{"compound": "monoclinic Li2PtO3 (lithium platinate)", "space_group": "C2/m", "system": "10 GPa", "observed": "Li2PtO3 (C2/m) at ambient pressure: band gap = 2.3 eV (UV-visible reflectance)", "method": "r2SCAN+D3(BJ)", "computed minimum direct band gap [eV]": 2.582}
{"compound": "rhombohedral BeCd3TeS3", "space_group": "R3m", "method": "HSE12", "computed minimum direct band gap [eV]": 2.345, "hole eff. mass (directional harmonic avg.) [m0]": 0.517, "shear modulus (VRH average) [GPa]": 23.75, "modulus of elasticity (Hill average) [GPa]": 63.01, "C11 [GPa]": 93.69, "C12 [GPa]": 41.64}
{"compound": "rhombohedral GaAlN2", "space_group": "R-3m", "system": "+0.8% [11-20] uniaxial strain", "method": "HSE03", "computed minimum direct band gap [eV]": 3.921}
{"compound": "cubic Mg3HgS4", "space_group": "P-43m", "system": "(110) biaxial strain, ε∥ = +3%, ε⊥ = 0", "method": "DFT-HSE06", "computed minimum direct band gap [eV]": 2.691}